Within GGA-PBEsol, a (100)-oriented Na2MgSnSe4 surface (space group I-4) (thickness t = 13.8 Å) is found to have a theoretical energy gap of 1.66 eV.
An iron dopant on a zinc site (Fe_Zn) (next to 1 Se and 3 Te) in ordered Mg0.25Zn0.75Se0.5Te0.5 (space group P3m1) (substituted fraction x = 1/12) was studied in r2SCAN+rVV10 (remark: doubtful: the run may have ended in a false, metastable or unconverged electronic or spin state), where its energy of substitution equals 1.50 eV.
a (100)-oriented Sc2ZrIn surface (space group I4/mmm) (thickness t = 10.9 Å) was studied in BEEF-vdW, where its E_surf equals 1.40 J m⁻².
Within HSE06, a (11-20)-oriented In5N4P surface (space group R3m) (thickness t = 5.4 Å) is found to have a theoretical energy gap of 1.05 eV.
Within GAM, V4Co5 (space group I4/mmm) is found to have a DOS near EF (about ±0.2 eV) of 1.220 states/eV per atom.
O substituting for C in Hf4AuZnC2 (space group P-6m2) (1 in 8) was studied in r2SCAN+D3(BJ)-ATM, where its DOS near EF (about ±0.4 eV) equals 0.509 states/eV per atom.
A two-dimensional structure of YBiO2I2 (space group P4mm) (3 monolayers) was studied in HSE06+D3 (remark: doubtful), where its valence band maximum below the vacuum level equals 6.79 eV.
Within HSE06, a neutral Ga-on-Ti antisite in Ti2Ni2Ga (space group P4/mbm) (30-atom cell, from the pure elements) (remark: doubtful: it includes the strain energy of another functional's geometry) is found to have a defect formation energy of 0.76 eV.
a (010)-oriented ScHf5C6 surface (space group C2/m) (thickness t = 9.8 Å) was studied in optB88-vdW, where its work function Φ equals 3.62 eV.
Within r²SCAN, a lanthanum dopant on a strontium site (La_Sr) (4-fold site) in Sr5Ag3 (space group Fmmm) (substituted fraction x = 1/20) is found to have a DOS near EF (about ±0.4 eV) of 0.728 states/eV per atom.
a (001)-oriented LiBa2AlS4 surface (space group P2_1/m) (thickness t = 15.6 Å) was studied in HSE06, where its mean nearest-neighbor separation equals 2.463 Å, its film thickness (nucleus to nucleus) equals 14.22 Å and its shortest nearest-neighbor distance equals 2.216 Å.
A (100)-oriented film of IrNi3B2 (around 11 Å thick, {111} surface in the parent cubic setting, substitutional Pd on the outermost Ir sites) was studied in GGA-PBEsol, where its mean nearest-neighbor separation equals 2.064 Å, its thickness d from the bottommost to the topmost atom equals 10.01 Å and its nearest-neighbour distance from a substitution site to the rest of the slab equals 2.190 Å.
The (11-20) surface of BaInTeO6 (space group P312) (10.9 Å film) was studied in GGA-PBEsol, where its E_surf equals 0.94 J m⁻².
Within r²SCAN, a (100)-oriented USbTe surface (space group P4/nmm) (thickness t = 10.6 Å) is found to have a theoretical energy gap of 0.00 eV. Experimentally, bulk USbTe (P4/nmm) has a band gap of 0 eV (a metal, no gap).
Within sX-LDA, ordered In0.5Al0.5P0.75As0.25 (space group P3m1) is found to have a theoretical energy gap of 1.65 eV.
A two-dimensional structure of ZnIn2Se4 was studied in LDA (remark: doubtful), where its work function Φ equals 6.51 eV.